DFT results

Q: What does r2SCAN give for Y6Ir5 (space group Immm)?
A: The volume is 21.5 Å³/atom.

Q: What does r2SCAN give for KNaMgH4 (space group No. 63)?
A: The volume is 13.9 Å³/atom.

Task: estimate the r2SCAN result for Fe3Ni3Al2 (space group Pmmm).
Answer: volume 11.7 Å³/atom

Q: What does r²SCAN+U give for Sm2CoPdO6 (space group P21/c)?
A: The volume is 11.8 Å³/atom.

Q: What does r2SCAN give for CoPtP (space group No. 216)?
A: The volume is 13.5 Å³/atom.

Task: estimate the r2SCAN result for V3CoNi4 (space group No. 139).
Answer: volume 11.3 Å³/atom

Q: What does r²SCAN+U give for Bi2ScCrO6 (space group No. 14)?
A: The volume is 12.3 Å³/atom.

Task: estimate the r2SCAN result for BaAu2InGe (space group No. 129).
Answer: volume 24.3 Å³/atom

Experimentally, C3H6NNaO4 (P21/c) has a volume of 9.08 Å³/atom (293 K, diffraction).
Task: estimate the r²SCAN+rVV10 result for C3H6NNaO4 (space group No. 14).
Answer: volume 8.5 Å³/atom

When C6H6CuN2O4 (C2/c) is measured, the volume is 10.01 Å³/atom (295 K, diffraction).
Q: What does r²SCAN+rVV10 give for C6H6CuN2O4 (space group C2/c)?
A: The volume is 9.7 Å³/atom.

Q: What does r2SCAN give for TlS2AtO8 (space group No. 12)?
A: The volume is 17.7 Å³/atom.

Q: What does r2SCAN give for ZrW2Mn9 (space group No. 166)?
A: The volume is 13.9 Å³/atom.

Task: estimate the r²SCAN+rVV10 result for Ca2CuO2I2 (space group I4/mmm).
Answer: volume 21.1 Å³/atom

Measurements on SiO2 (C2/m) find a volume of 19.52 Å³/atom (340 K, diffraction).
Task: estimate the r2SCAN result for SiO2 (space group C2/m).
Answer: volume 19.8 Å³/atom

Q: What does r²SCAN+U give for FeTiV4O12 (space group No. 5)?
A: The volume is 13.6 Å³/atom.

Task: estimate the r2SCAN result for Sc2FeAl4Ge2 (space group I4/mmm).
Answer: volume 17.0 Å³/atom

Task: estimate the r²SCAN+rVV10 result for C14H9BrN4O (space group No. 12).
Answer: volume 10.7 Å³/atom

Q: What does r²SCAN+rVV10 give for Y4P2Se (space group No. 166)?
A: The volume is 25.2 Å³/atom.

Q: What does r2SCAN give for Sr3Zn2Sn7 (space group No. 65)?
A: The volume is 28.0 Å³/atom.

Q: What does r2SCAN give for Sc2ZrInB (space group P4/mmm)?
A: The volume is 20.2 Å³/atom.

Q: What does r²SCAN+U give for TlCu2F4 (space group No. 15)?
A: The volume is 14.8 Å³/atom.

Q: What does r²SCAN+rVV10 give for C12H11I2N2ORh (space group No. 2)?
A: The volume is 12.5 Å³/atom.

Q: What does r2SCAN give for CsGaH4 (space group Pnma)?
A: The volume is 19.3 Å³/atom.

Q: What does r²SCAN+rVV10 give for Rb5Au2OCl (space group No. 71)?
A: The volume is 35.6 Å³/atom.

Q: What does r2SCAN give for Hf2Pd9Cu (space group No. 123)?
A: The volume is 15.3 Å³/atom.

Task: estimate the r²SCAN+rVV10 result for RbKFe2Se4 (space group C2).
Answer: volume 28.1 Å³/atom

Task: estimate the r2SCAN result for La12GeSi6 (space group No. 204).
Answer: volume 30.0 Å³/atom

Task: estimate the r²SCAN+U result for K2CaNpF8 (space group I-4m2).
Answer: volume 15.6 Å³/atom

Task: estimate the r2SCAN result for RhPd4 (space group No. 166).
Answer: volume 14.8 Å³/atom

Task: estimate the r2SCAN result for Y5Al2Sn (space group No. 140).
Answer: volume 27.5 Å³/atom

Task: estimate the r2SCAN result for TaMnPt2 (space group No. 139).
Answer: volume 15.2 Å³/atom

Q: What does r²SCAN+rVV10 give for RbTl2TaBr8 (space group No. 10)?
A: The volume is 35.1 Å³/atom.